Simulation summary

- ZrSnPtS4Se2 (Cm): r2SCAN+rVV10 (remark: doubtful: the cell and its end members may not have kept one structure) energy relative to the composition-weighted average of ZrSn₂S₄Se₂ and ZrPt₂S₄Se₂ in their Cm forms 8.809 meV/atom
- cubic Sn₆SiO₈ (F-43m, no. 216): r2SCAN meta-GGA CBM effective mass 0.47 m0
- InAl2NSb2 (Cm): r2SCAN meta-GGA average distance from the Al site to the atoms in its nearest-neighbour shell 1.818 Å
- monoclinic BaSr₂Zn₃O₆ (C2, no. 5): HISS calculated band gap E_g 4.66 eV
- chalcopyrite MgSiP₂ (I-42d, no. 122), at 1 GPa: MN15 calculated minimum direct energy gap 3.142 eV; vs experiment: MgSiP2 (chalcopyrite, I-42d) at ambient pressure: band gap = 2.03 eV (298 K, pseudodirect, E perpendicular to c, photoconductivity)
- tetragonal La₂AuAl₇ (P-4m2, no. 115): MACE-MPA-0 (machine-learned potential) softest optical mode frequency at q = 0 (negative if unstable) 30.33 cm^-1
- triclinic Au₂AsPSe₈ (P1, no. 1): HSE06+D3(BJ) compression modulus 20 GPa
- Ti2PdSi2 (Immm): HSE03 softest optical mode frequency at q = 0 (negative if unstable) 146.0 cm^-1
- half-Heusler LiMgP (F-43m): r2SCAN meta-GGA V/N 17.8 A^3/atom
- cubic ZnSiO₃ (Pm-3m, no. 221): GGA-PBEsol ν_H 0.300, longitudinal wave speed c_L in a polycrystal 8.652 km s⁻¹, transverse sound velocity v_t of the polycrystalline aggregate 4.625 km s⁻¹, θ_D from the mean sound velocity 750.2 K
- Ti2Cd (I4/mmm): HISS+SOC V/N 18.1 A^3/atom; vs experiment: volume = 18.36 Å³/atom (diffraction)
- cubic SnO₂ (Pa-3, no. 205), +1% uniaxial strain along [111]: GGA-PBEsol softest optical mode frequency at q = 0 (negative if unstable) 94.26 cm^-1